Calculated properties

We ran r2SCAN+rVV10 with independent particles and HSE06's gap, where absorption reaches 1 per μm on cotunnite-type SnCl2 [Pnma] (on the r2SCAN+rVV10 structure) (remark: by direct transitions alone, 0.26 eV above the indirect gap) and found that its computed optical band gap is 4.16 eV. In the lab, SnCl2 (Pnma) shows a band gap of 3.9 eV (300 K, diffuse reflectance).
When kesterite Cu₂ZnSnS₄ (on the r2SCAN structure) is calculated with r2SCAN with independent particles and HSE06's gap, where absorption reaches 1 per μm, the computed optical band gap is 1.36 eV.
When SrMgF4 [P21] (on the r2SCAN structure) is calculated with G0W0 and the Bethe-Salpeter equation, for the lowest exciton, which may be dark or indirect, the computed optical band gap is 10.32 eV.
We ran G0W0 and the Wannier-Mott model, for the lowest exciton, which may be dark or indirect on orthorhombic SiP (on the r2SCAN+rVV10 structure) (remark: estimated for the indirect exciton, with the direct one at 2.17 eV, and with the binding by the Wannier–Mott model) and found that its computed optical band gap is 2.02 eV. Experiment gives it a band gap of 1.71 eV.
When wolframite InTaO₄ (on the r2SCAN structure) is calculated with r2SCAN with independent particles and HSE06's gap, where absorption reaches 1 per μm (remark: by direct transitions alone, 0.21 eV above the indirect gap), the computed optical band gap is 5.53 eV.
When EuBiW2O9 [Pnma] (on the r2SCAN structure) is calculated with r2SCAN with independent particles and HSE06's gap, where absorption reaches 1 per μm, the computed optical band gap is 2.84 eV.
We ran r2SCAN with independent particles and HSE06's gap, where absorption reaches 1 per μm on rock-salt CaS [Fm3̄m, #225] (on the r2SCAN structure) (remark: by direct transitions alone, 0.91 eV above the indirect gap) and found that its computed optical band gap is 4.32 eV. In experiments on it, the band gap is 4.4 eV (indirect).
We ran G0W0 and the Bethe-Salpeter equation, for the lowest exciton, which may be dark or indirect on Bi3(TeO6)(BO3) [P63] (on the r2SCAN structure) (remark: estimated for the indirect exciton, with the direct one at 4.39 eV) and found that its computed optical band gap is 4.25 eV.
When BaSn₂S₅ [Pccn, #56] (on the r2SCAN+rVV10 structure) is calculated with r2SCAN+rVV10 with independent particles and HSE06's gap, where absorption reaches 1 per μm (remark: by direct transitions alone, 0.25 eV above the indirect gap), the computed optical band gap is 2.76 eV. Measurements on BaSn2S5 (orthorhombic) find a band gap of 2.35 eV (single crystal, approximate value).
When ferroelectric LiTaO₃ [R3c, #161] (on the r2SCAN structure) is calculated with G0W0 and the Bethe-Salpeter equation, for the lowest exciton, which may be dark or indirect, the computed optical band gap is 5.24 eV. Experimentally, it has a band gap of 4.53 eV (powder, diffuse reflectance).
When monoclinic SrAl₂O₄ (on the r2SCAN structure) is calculated with G0W0 and the Bethe-Salpeter equation, for the lowest exciton, which may be dark or indirect, the computed optical band gap is 6.57 eV. Experimentally, SrAl2O4 (P21) has an optical gap of 6.5 eV (onset of fundamental absorption in VUV spectra).
When spinel ZnCr₂O₄ (on the r2SCAN+U structure) is calculated with r2SCAN+U with independent particles and HSE06's gap, where absorption reaches 1 per μm, the computed optical band gap is 4.97 eV.